Computed values

Q: What does rev-vdW-DF2 give for Mg(OH)Cl [P63mc]?
A: The volume is 13 Å³/atom.

Q: What does r²SCAN+rVV10 give for wurtzite mercury telluride?
A: The volume is 35 Å³/atom.
As measured, HgTe (F-43m) has a volume of 33.85 Å³/atom (diffraction).